Computed values

In4BiSb2Se (I-42m), -1% biaxial strain in the (100) plane; PET-OMAD-S (machine-learned potential); wavenumber of the lowest-lying optical phonon at the Brillouin zone centre (negative if imaginary): 37.02 cm^-1
CsZnInF6 (P312, #149); GGA-PBEsol (remark: without LO-TO splitting); highest phonon wavenumber at q = 0 (without LO–TO splitting): 466 cm^-1
SnWO5 (Amm2, #38); LDA; heat of formation: -2.1 eV per atom
Lu2O3 (R-3, #148); vdW-DF; theoretical electronic band gap: 4.0 eV [experiment: Lu2O3 (Ia-3): band gap 5.5 eV (optical edge)]
Ti3RuZn4 (P4/mmm, #123); MACE-MPA-0 (machine-learned potential); average volume per atom: 15 Å³ per atom
GaAl4As5 (Imm2, #44); r²SCAN; average volume per atom: 23 Å³ per atom
CsCa4P2As (P4/mmm, #123); PET-MAD-S 1.6 (machine-learned potential); wavenumber of the lowest-lying optical phonon at the Brillouin zone centre (negative if imaginary): 14.84 cm^-1
LiScTe2 (P-3m1, #164); GAM; elastic-constant Debye temperature T_D: 227.9 K
Pb2AlTaO6 (Fm-3m, #225); HSE; theoretical direct band gap: 3.779 eV
C2F6S (P21/m), at 1 GPa; PET-MAD-S 1.6+D3(BJ) (machine-learned potential) (remark: without LO-TO splitting); highest phonon wavenumber at q = 0 (without LO–TO splitting): 1793 cm^-1
Ni2SiO4 (Fd-3m), +1.5% biaxial strain in the (111) plane; rigid-ion Morse (force field); wavenumber of the lowest-lying optical phonon at the Brillouin zone centre (negative if imaginary): 150.1 cm^-1
MgLuAlO4 (Imma, #74), +2% uniaxial strain along [010], other dimensions held; r²SCAN; average nearest-neighbor distance: 1.994 angstrom; shortest center-to-vertex distance in the Al coordination polyhedron: 1.930 angstrom; longest Al–X distance (X = first-shell neighbor): 2.016 angstrom